Simulation summary

Crystal, Space group, System, Theory, Remark, Result, experiment
PdAu6 (0001) surface, "R-3m, No. 166", -, r2SCAN meta-GGA, -, work function 4.87 eV, -
BaMg15C8, "F-43m, No. 216", -, r2SCANh, -, net spin moment 0.00 μB/atom, -
BiSc3S6 (30-1) surface, "P21/m, No. 11", -, r2SCAN meta-GGA, -, "molecular H2 adsorption energy (DFT, r2SCAN) -0.14 eV", -
Ba3V2O8, R-3m, -, HSE06 hybrid DFT, -, theoretical direct band gap 5.57 eV, "band gap 3.8 eV (powder, diffuse reflectance)"
WMo3, Fm-3m, dilute Ru solute, r2SCAN meta-GGA, -, solution energy of Ru on the W site 0.66 eV; ΔH_sol(Ru on W site) at saturation 0.72 eV; volume change per Ru atom substituting for W -2.0 Å³; Ru–vacancy binding energy for Ru on the W site 0.38 eV, -
GeSi2Se6, "Fdd2, No. 43", -, "r2SCAN+rVV10, with faces that a learned potential relaxed and DFT didn't", -, E_form of a 5 nm particle from MLFF-relaxed slabs not re-relaxed in DFT -0.336 eV atom⁻¹, -
TiS3, P21/m, interstitial Na, a hydrogen-like model (on r2SCAN+rVV10's band mass), a hydrogen-like estimate, donor depth below Ec 0.09 eV; ionisation energy of the defect's deepest level with respect to the closer band edge 0.09 eV, -
V3SeCl7, P3m1, (01-12) surface, r2SCAN meta-GGA, may be polar, surface energy γ 0.19 J m⁻², -
pseudobrookite-type FeTi2O5, -, -, r2SCAN meta-GGA, -, bulk elastic modulus 189 GPa, -
La3CuSiS7, P63, (10-11) surface, r2SCAN+rVV10, -, surface energy γ 0.94 J m⁻², -
Y3HfN4, Cmmm, "neutral N vacancy, N-rich", r2SCAN meta-GGA, -, E_form 4.35 eV, -
LaPt3Al2, "P6/mmm, No. 191", -, r2SCAN meta-GGA, -, crystallographic density Dx 11.87 g cm⁻³; E_hull (compound itself excluded from the hull) 0 meV/atom; atomization energy per atom 5.88 eV atom⁻¹; density of states at the Fermi level 0.31 per eV per atom, -
Bi6MoO12, "R-3, No. 148", -, G0W0 with the Bethe-Salpeter equation (from r2SCAN), -, G0W0-BSE energy of the first direct exciton 2.76 eV; theoretical electron–hole binding energy counted in the optical gap E_opt 0.30 eV, -
Gd2ZrO5, "Pnma, No. 62", -, HSE06 hybrid DFT, -, theoretical VBM–CBM gap 4.56 eV, -
BeZnGe2As4, I-42m, interstitial Mg, a hydrogen-like model (on r2SCAN's band mass), a hydrogen-like estimate, donor depth below Ec 0.01 eV; ionisation energy of the defect's deepest level with respect to the closer band edge 0.04 eV, -
rhombohedral Sb2Te3, R-3m, -, r2SCAN+rVV10, -, layer exfoliation energy 20.4 meV/Å^2; E_exf (no vdW term) 5.53 meV/Å^2, -
Y3Si3O10F, "P21/c, No. 14", -, HSE06 hybrid DFT, -, theoretical direct band gap 7.07 eV, -
InBi, P4/nmm, "scheme: MBD-FI, parts: layers", HSE06+TS (on r2SCAN+rVV10's structures), -, exfoliation energy per unit area (HSE06+TS-vdW) 43.0 meV/Å^2, -
MoRu3P2 (010) surface, "Pmc21, No. 26", -, r2SCAN meta-GGA, -, work function 4.60 eV, -
Na2Sm2Ti3O10, I4/mmm, (001) surface, the study of adsorption in HSE06 (starting from r2SCAN's structures), -, E_ads of CO (HSE06) -0.12 eV, -
Pb16Zn4Ti3SnNb8O48, Cm, (010) surface, r2SCAN meta-GGA, perhaps lowered by a distortion, surface energy γ 1.25 J m⁻², -
stishovite (SiO2), P42/mnm, -, HSE06 hybrid DFT, -, theoretical direct band gap 7.66 eV, "optical gap 8.75 eV (single crystal, 290 K, optical absorption threshold)"
Ga5As3Te3, "Pmm2, No. 25", -, HSE06 hybrid DFT, -, theoretical VBM–CBM gap 0.40 eV, -
KLiSi2O5, P21, -, r2SCAN+rVV10, -, crystallographic density Dx 2.63 g cm⁻³; E_hull (compound itself excluded from the hull) -9 meV/atom; atomization energy per atom 5.77 eV atom⁻¹, -